Calculated properties

We ran DFT (PBEsol) on HfNiAl [#189] and found that its electronic DOS in a window of about ±0.4 eV centered on the Fermi energy is 0.478 states/eV per atom.
When a freestanding sheet of BeZn3Si4C4S4 is calculated with PET-OMat-S (machine-learned potential) (remark: doubtful: the cell and its end members may not have kept one structure), the enthalpy of mixing from the two-dimensional end members BeSiCS and ZnSiCS of the same structure type is -9.851 meV per atom.
We ran optB88-vdW on PdAuSn8 [#21] (remark: doubtful: it includes the strain energy of another functional's geometry) and found that its enthalpy of formation is -0.1 eV per atom.
We ran revPBE on h-TiAl2 (remark: doubtful: it includes the strain energy of another functional's geometry) and found that its enthalpy of formation is -0.4 eV per atom.
We ran hybrid DFT (HSE06) on Mg2ZnO3 [#10] and found that its computed maximum gap around the Fermi energy is 4.537 eV and its computed energy of the lowest unoccupied state relative to the highest occupied state is 4.537 eV.
We ran DFT (PBE) on a neutral molybdenum-on-selenium antisite defect (Mo_Se) in NbMoS2Se2 [#187] (supercell of 24 atoms) and found that its electronic DOS in a window of about ±0.4 eV centered on the Fermi energy is 0.462 states/eV per atom.
We ran DFT (PBEsol) on WCu [#123] (ε_biaxial = -3%, strain plane (001)) and found that its electronic DOS in a window of about ±0.4 eV centered on the Fermi energy is 0.597 states/eV per atom.
We ran HSEsol on the (100) surface of BaZnOS [Cmcm] (9.8 Å film) and found that its VBM depth below vacuum is 5.3 eV.
When VFeB2 [Amm2] is calculated with DFT (r2SCAN) (remark: doubtful: it includes the strain energy of another functional's geometry), the enthalpy of formation is -0.6 eV per atom.
We ran DFT (PBEsol) on MoP [#194] and found that its unit-cell parameter a is 3.204 Å and its unit cell dimension c is 12.74 Å.
When the (100) surface of LiBeAs [#129] (t_film = 9.4 Å) is calculated with DFT (PBEsol), the E_vac − E_CBM is 3.2 eV.
When a neutral vacancy on the magnesium sublattice (V_Mg) (site 1 of 3) in MgCdSSe [#25] (supercell of 24 atoms) is calculated with vdW-DF (remark: doubtful: the moment doesn't fit the electron count, so bands are partly filled on this k-mesh), the computed maximum gap around the Fermi energy is 1.668 eV and the computed energy of the lowest unoccupied state relative to the highest occupied state is 0.000 eV.
We ran DFT (r2SCAN) on TaWC2 [P-6m2] and found that its mean atomic volume is 11 Å^3/atom.
When Cs2AgInCl6 double perovskite [#225] is calculated with DFT (LDA), the enthalpy of formation is -1.8 eV per atom.
Measurements on GeSe (orthorhombic layered, Pnma) find an ionisation energy of 5.48 eV (XPS). We ran HSE06@PBE on a sheet of α-GeSe [Pnma] (3 layers) and found that its VBM depth below vacuum is 5.0 eV.
We ran DFT (PBEsol) on a tin atom occupying an indium lattice site (Sn_In) in AlInO3 [#161] (sublattice concentration 1/8) and found that its unit-cell parameter a is 5.158 Å, its unit cell dimension c is 13.33 Å, its mean dopant-site bond length (CN = 6) is 2.189 Å and its relative change in mean atomic volume is 0.670 %.